First-principles data

Calculations on Ca3Cu2Zn2P4 in P-3m1 (-3% uniaxial strain along [0001]) with r²SCAN+rVV10 yield a calculated VBM–CBM gap of 0.29 eV.
With HSE, we obtain for AlBP2 in P-4m2 (on the lattice of AlBAs2) a calculated VBM–CBM gap of 1.60 eV.
With r²SCAN+SOC, we obtain for ZnRh2Pt in I4/mmm a calculated VBM–CBM gap of 0.00 eV.
Calculations on CoAg7 in Fmmm with LDA yield a calculated VBM–CBM gap of 0.00 eV.
With HSE, we obtain for Rb2NiBr5 in I4mm (on the lattice of Cs2NiBr5) a calculated VBM–CBM gap of 1.13 eV.
With r²SCAN, we obtain for stannite Ag2CdGeSe4 a calculated VBM–CBM gap of 0.26 eV.
Calculations on PbCd4Te2Se3 in Cm with WC yield a calculated VBM–CBM gap of 1.18 eV.
When BaSiN2 (Cmce) is measured, the optical gap is 4.1 eV (roughly, at an unstated temperature). With MS0, we obtain for BaSiN2 in I-42d a calculated VBM–CBM gap of 2.62 eV.